Calculations on a sheet of GaS with r²SCAN yield a calculated band gap of 2.8 eV.
With GGA-PBEsol, we obtain for SnInTa2S4 in P-6m2, no. 187 ([0001] axis strained uniaxially by +1.5%) a calculated band gap of 0.0 eV.
With HSE, we obtain for ordered In0.5Ga0.5S in P-6m2, no. 187 (in the InGaSe2 lattice) a calculated band gap of 1.4 eV.
With HSE06@PBE, we obtain for AlInO3 in R32, no. 155 a calculated band gap of 3.9 eV.
With GGA-PBEsol, we obtain for Hf8O13 in R-3 (+1.6% biaxial strain in the (10-10) plane, other dimensions held) a calculated band gap of 0.9 eV.
Calculations on silver iodate in P63, no. 173 with GGA-PBE yield a calculated band gap of 1.7 eV. Measurements on AgIO3 (Pca21) find a band gap of 3.4 eV (approximate value).
With LDA, we obtain for Al2InSb2As in P3m1, no. 156 (at a pressure of 6 GPa) a calculated band gap of 0.7 eV.
Calculations on ordered Ga0.5Al0.5As in P3m1, no. 156 with r²SCAN+rVV10 yield a calculated band gap of 1.3 eV.
With PBE0@PBE, we obtain for Li2TaNbO6 in R3 (+2.4% biaxial strain in the (0001) plane) a calculated band gap of 6.7 eV.
Calculations on PbCa3F8 in P4/mmm, no. 123 (shear strain of +3.6% between the [110] and [001] directions) with HSE06@PBE yield a calculated band gap of 6.0 eV.
With HSE06@PBE, we obtain for ordered AlAs0.5Sb0.5 in Cm, no. 8 a calculated band gap of 1.2 eV.
Calculations on BiRbCs2F6 in Fm-3m, no. 225 with GGA-PBE yield a calculated band gap of 4.8 eV.
Calculations on PdNa2C2 in P-3m1, no. 164 with HSE06@PBE yield a calculated band gap of 1.6 eV. When it is measured, the smallest direct gap is 2.09 eV (powder, diffuse reflectance).
With GGA-PBEsol, we obtain for ZnNiLa2Sb4 in P-4m2, no. 115 (at a pressure of 2 GPa) a calculated band gap of 0.0 eV.
Calculations on thortveitite-type cadmium pyroarsenate (under biaxial strain of +1.5% in the (001) plane, other dimensions fixed) with HSE06@PBE yield a calculated band gap of 3.1 eV.
With GLLB-SC, we obtain for aluminum niobate in Imm2, no. 44 a calculated band gap of 6.3 eV.
With GGA-PBE, we obtain for AlNi2Sb in P4mm, no. 99 a calculated band gap of 0.0 eV.
Calculations on aluminium phosphate in I-4, no. 82 with GGA-PBEsol yield a calculated band gap of 5.7 eV. Measurements on AlPO4 (phase not stated) find an optical gap of 8.1 eV.
With HSE06@PBE, we obtain for Bi2Li2Se3S in Imm2, no. 44 a calculated band gap of 0.7 eV.
Calculations on ordered Sn0.75Si0.25Se2 in P-3m1, no. 164 with revPBE+D3(BJ) yield a calculated band gap of 0.3 eV.
Calculations on ZrTaTe4 in P2/m, no. 10 with r²SCAN+rVV10 yield a calculated band gap of 0.0 eV.
With r²SCAN, we obtain for ordered Si0.375Ge0.625 in Cm, no. 8 (biaxially strained by +1% in the (001) plane) a calculated band gap of 0.3 eV.
Calculations on FeRu in P4/mmm with RPBE (remark: doubtful) yield a calculated band gap of 0.0 eV.
With revPBE, we obtain for SrCuOF in P4/nmm a calculated band gap of 0.0 eV.
With GW (G₀W₀@PBE), we obtain for HfZrSSe3 in P3m1 a calculated band gap of 0.8 eV.
With HSE, we obtain for PZT 50/50 in Pmm2, no. 25 a calculated band gap of 3.6 eV.
Calculations on ordered In0.5Al0.5N in I-42d, no. 122 with LDA yield a calculated band gap of 1.4 eV. Experimentally, In0.5Al0.5N (alloy, wurtzite, P63mc) has an optical gap of 2.56 eV (film, sputtered on sapphire, degenerate n-type 10^20-10^21 cm-3, Burstein-Moss shifted).
With GGA-PBEsol, we obtain for gallium phosphide in F-43m, no. 216 (in the InP lattice) a calculated band gap of 0.0 eV. As measured, unstrained GaP (sphalerite, F-43m) has a band gap of 2.24 eV (298 K).
With HSE, we obtain for TiO2 in P42/nmc a calculated band gap of 4.0 eV. When TiO2 (anatase, I41/amd) is measured, the band gap is 3.2 eV (bulk).
Calculations on matlockite-type SrFCl in P4/nmm, no. 129 (biaxially strained by -2.4% in the (001) plane) with HSE06@PBE yield a calculated band gap of 7.3 eV.
Calculations on Al3YO6 in C2/m, no. 12 (biaxially strained by +1.5% in the (001) plane) with GGA-PBE yield a calculated band gap of 4.2 eV.
With HSE06@PBE, we obtain for SnGe2SiO8 in Imm2, no. 44 (at a pressure of 12 GPa) a calculated band gap of 4.3 eV.